Simulation summary

| Crystal | Symmetry | System | expt. | Functional | Result |
|---|---|---|---|---|---|
| B1 N1 Pa1 | Cmcm, orthorhombic | - | - | r2SCAN meta-GGA | shear modulus 153.1 GPa; Young's modulus 378 GPa |
| sulvanite-type Cu3TaSe4 | P-43m, cubic | - | - | r2SCAN+rVV10 | volume 22.1 Å³ per atom |
| Co6 In1 N3 | Pmmm, orthorhombic | - | - | r2SCAN meta-GGA | density 7.65 g/cm³; energy above competing phases 172 meV/atom; cohesive energy 4.36 eV/atom; states at Fermi level 0.60 per eV per atom |
| Hf1 Sb1 | P213, cubic | (210)-oriented surface | - | DFT (PBEsol) | surface energy 1.47 J/m² |
| Si2ON2 | R-3m | - | Si2ON2 (Cmc21): volume = 11.82 Å³/atom (diffraction); Si2ON2 (sinoite, Cmc21): formation enthalpy = -887.5 kJ/mol (298.15 K) | a learned potential, on a structure that the potential relaxed and DFT didn't | volume by a learned potential, on a structure that it relaxed and DFT didn't 10.37 Å³ per atom; formation energy by a learned potential, on a structure that it relaxed and DFT didn't -1.691 eV per atom; energy above rivals by a learned potential, on a structure that it relaxed and DFT didn't 158 meV per atom |
| Sr2FeCo2NiP4 | P-4m2 | - | - | r2SCAN meta-GGA | shear modulus 44 GPa; Young's modulus 114 GPa |
| MgRu2O6 | P42/mnm | - | - | r2SCAN meta-GGA | gain of the lowest order found, collinear or not, over the try's own 0.0 meV per magnetic atom; gain of a non-collinear order with the crystal held 0.0 meV per magnetic atom; gain of a non-collinear order over the lowest collinear one 0.0 meV per magnetic atom; gain of a non-coplanar order over the lowest flat or collinear one 0.0 meV per magnetic atom; lead of the lowest order, collinear or not, over parallel spins 224 meV per magnetic atom; magnetisation with spins free to turn 0.00 T |
| ZrO2 | P42/nmc | (101) surface | - | r2SCAN meta-GGA | ionization potential 7.25 eV |
| RhSCl | F-43m | - | - | r2SCAN meta-GGA | density 4.47 g/cm³; energy above competing phases 19 meV/atom; cohesive energy 3.98 eV/atom |
| TiO2 | P3121 | - | TiO2 (rutile, P42/mnm): bulk modulus = 216 GPa (298 K) | r2SCAN meta-GGA | bulk modulus 7 GPa |
| cristobalite-type BAsO4 | - | (100)-oriented surface | - | r2SCAN meta-GGA | ionization potential 9.03 eV |
| ScNb3Fe8 | P-3m1 | - | - | r2SCAN meta-GGA | net magnetic moment 1.38 μB per atom |
| Ni3 Pd13 | Amm2, orthorhombic | - | - | r2SCAN meta-GGA | volume 14.3 Å³ per atom |
| Al1 Ge1 Mn2 Th1 | I4mm, tetragonal | - | - | r2SCAN meta-GGA | density 7.59 g/cm³; energy above competing phases 59 meV/atom; cohesive energy 4.42 eV/atom; states at Fermi level 0.58 per eV per atom |
| Ag4 Bi2 Mg1 | R-3m, rhombohedral | - | - | r2SCAN+rVV10 | volume 21.5 Å³ per atom |
| GaAl4N5 | P21 | - | - | r2SCAN meta-GGA | theoretical band gap 4.32 eV |
| As4 Be1 Cd1 Sn2 | I-42m, tetragonal | (001)-oriented surface | - | r2SCAN+rVV10 | surface energy 0.87 J/m² |
| Ni2 Pd13 | P-1, triclinic | (113)-oriented surface | - | r2SCAN meta-GGA | work function 5.06 eV |
| Au2CmBr5 | P-1, triclinic | - | - | r2SCAN+rVV10 | volume 29.6 Å³ per atom |
| S8 V6 Y1 | R-3, rhombohedral | - | - | DFT (PBEsol) | formation energy -1.17 eV per atom |
| C1 Cs1 N1 | R3m, rhombohedral | - | - | diffusion Monte Carlo on cohesion (with LDA's fixed nodes) | cohesive energy by diffusion Monte Carlo 4.78 eV per atom |
| Co1 Mg1 Sb6 | C2/m, monoclinic | - | - | r2SCAN+rVV10 | volume 26.5 Å³ per atom |
| Cu2Se3 | P63/mmc | - | - | r2SCAN+rVV10 | formation energy -0.02 eV per atom |
| Ag1 Ga1 O5 Si1 | Pnnm, orthorhombic | - | - | r2SCAN meta-GGA | volume 12.9 Å³ per atom |